rhombohedral Al$_{10}$MgO$_{16}$ in No. 160
functional: DFT-r2SCAN
atomic volume: 9.3 Å3/atom

monoclinic B$_8$CaO$_{16}$Sr$_3$ in No. 3, (10$\bar{1}$) slab
functional: DFT-r2SCAN
surface energy γ: 0.64 J/m2

monoclinic MnO$_4$V in No. 12
functional: r2SCAN+U, with HSE06's ε∞
total (electronic + ionic) dielectric constant: 15.5

hexagonal As$_3$Cs$_5$Si in No. 189
functional: DFT-r2SCAN
atomic volume: 47.4 Å3/atom
expt.: As3Cs5Si (Pnma): volume = 38.42 Å³/atom (diffraction)

rhombohedral AlCa$_3$GeTe$_2$ in No. 160, spin-orbit: if heavy
functional: Eliashberg theory (on r2SCAN's linear response, with PBEsol's spin-orbit correction)
isotropic Migdal–Eliashberg critical temperature: 0.2 K
superconducting transition temperature from anisotropic Eliashberg theory in r2SCAN, including any correction for spin-orbit coupling: 0.2 K
electron-phonon coupling constant λ: 0.38
ω$_{log}$ (r2SCAN, with any SOC correction): 14.0 meV
r2SCAN electronic specific heat coefficient γ, including any spin-orbit correction: 3.87 mJ/(mol K²)
clean-limit λ$_L$ (r2SCAN, SOC-corrected where applicable): 135 nm

rhombohedral GaGe$_2$SbTe$_6$ in No. 146, temperature: 600, bands: hse06, carriers: holes, doping: 19
functional: strained cells' stresses (r2SCAN+rVV10)
longitudinal elastic stiffness given to AMSET: 47 GPa

tetragonal GeP in I4mm, (100) surface
functional: DFT-r2SCAN
surface energy γ: 0.37 J/m2

monoclinic Na$_2$NiO$_4$Pb in No. 15
functional: r2SCAN+U
remark: the magnetic order is undecided
largest atom-resolved magnetic moment: 1.71 μ_B
J$_s$: 0.05 T
magnetic energy difference ΔE = E$_{other}$ − E$_{FM}$ (lowest-energy other order): 0.0 meV per magnetic atom

orthorhombic Cu$_5$Rb$_3$Se$_5$ in No. 20
functional: r2SCAN+rVV10
incompressibility: 32 GPa

cubic KO$_3$Os in No. 221
functional: DFT-r2SCAN
rigidity modulus: 119 GPa
Young's modulus of elasticity: 301 GPa

orthorhombic Al$_3$As$_3$SZn in No. 31, (010) slab
functional: DFT-r2SCAN
ionization potential: 5.41 eV

monoclinic BiCaMgO$_6$Sb in No. 4
functional: DFT-HSE06
heat of formation: -2.01 eV atom⁻¹

monoclinic BaCu$_2$O$_4$ in No. 12
functional: r2SCAN+U
atomic volume: 15.7 Å3/atom

TaWNi2B2 in P21/m
functional: DFT-r2SCAN
calculated band gap: 0.00 eV

tetragonal Cu$_2$O$_2$Zn in No. 139
functional: DFT-r2SCAN
atomic volume: 17.8 Å3/atom

monoclinic Ba$_3$GaN$_3$ in No. 14
functional: HSEsol
atomic volume: 19.2 Å3/atom

monoclinic S$_3$Si$_2$Te in No. 4
functional: r2SCAN+rVV10
r2SCAN Boltzmann-transport lattice thermal conductivity κ$_l$ along the best-conducting direction at 300 K: 5.04 W m⁻¹ K⁻¹

rhombohedral Co$_3$NiSi$_4$ in No. 146
functional: DFT-r2SCAN
rigidity modulus: 119 GPa
Young's modulus of elasticity: 307 GPa

half-Heusler CuMgSn
functional: DFT-r2SCAN
transparency bandwidth above the lowest plasmon energy: 0.02 eV
spectral bandwidth of optical hyperbolicity: 0.00 eV
CIE 1976 a,b chroma: 39
lightness in CIE L*a*b* colour space: 55
redness (a*): 23
yellowness (b*): -31

NaAgGeS3 in Cc
functional: DFT-r2SCAN
heat of formation: -0.63 eV atom⁻¹

Hf3ZrO8 in I-42m
functional: DFT-r2SCAN
heat of formation: -3.74 eV atom⁻¹

hexagonal InS$_2$Y$_3$ in No. 194
functional: DFT-r2SCAN
rigidity modulus: 43 GPa
Young's modulus of elasticity: 110 GPa

tetragonal Ir$_2$NiO$_6$ in No. 136
functional: r2SCAN, with independent particles
film extinction coefficient at 193 nm: 1.42
index of refraction of the film at 193 nm: 2.06

CdBeSi2P4 in I-4, no. 82, (100) face
functional: DFT-r2SCAN
ionization potential: 5.27 eV